DFT results

[PBE] GaAlPSb (No. 6): mean distance from the P site to its 4 nearest neighbours = 2.421 Å
[PET-MAD-S 1.6 (machine-learned potential)] Li6SiWTe8 (No. 111), -0.8% biaxial strain in the (001) plane: energy relative to the unstrained cell = 0.248 meV/atom, mean in-plane stress, positive in tension = -0.137 GPa
[r2SCAN] Pb3Ti2SnO9 (No. 8), +3% shear strain between [001] and [010]: computed band gap = 2.6 eV
[SevenNet-0 (machine-learned potential)] AlLuO3 (No. 156): formation energy = -3.2 eV/atom
[Stillinger-Weber (force field)] CdHgZn2S4 (No. 156): volume = 22 Å³/atom
[SCAN] galena (PbS) (Fm-3m): volume = 26 Å³/atom [observed: volume = 25.91 Å³/atom (150 K, diffraction)]
[r2SCAN] BaSr2MgSi2O8 (No. 164): lowest optical phonon at the zone centre (negative if imaginary) = 72.43 cm⁻¹
[rigid-ion Morse (force field)] tetragonal SrZrO3 (I4/mcm), -3% uniaxial strain along [110], other dimensions held: energy relative to the unstrained cell = 14.19 meV/atom, uniaxial stress, positive in tension = -11.20 GPa
[optB88-vdW] ZrTa2C3 (No. 164), +1.6% uniaxial strain along [0001]: density of states within about 0.2 eV of the Fermi level = 0.302 states/eV per atom
[r2SCAN] CaMnO3 (No. 62), spins ferromagnetic: largest spin moment on one atom = 2.784 μB [observed: CaMnO3 (orthorhombic perovskite, Pnma): ordered moment = 2.75 μB (for Mn)]
[HSEsol] Sb2Te3, sheet, +3% biaxial strain in its plane: ionization potential = 5.6 eV
[PBE] AgCuHgI4 (No. 16), +2% biaxial strain in the (001) plane, other dimensions held: mean distance to the nearest neighbour = 2.721 Å, shortest distance from Ag to its first shell of neighbours = 2.880 Å, longest distance from Ag to its first shell of neighbours = 2.880 Å
[PBE] MoSSe (No. 187): hole mass (harmonic mean over directions) = 0.772 m_e
[PBEsol] CdInAlO4 (No. 160), -1% uniaxial strain along [0001]: volume = 12 Å³/atom
[rVV10] 2H-NbTe2 (P63/mmc): elastic constant C33 = 55.76 GPa, elastic constant C44 = 7.76 GPa, Poisson's ratio (Hill average) = 0.299
[r2SCAN] TiTa2NbN4 (P2/m), at 1.5 GPa: density of states within about 0.2 eV of the Fermi level = 0.423 states/eV per atom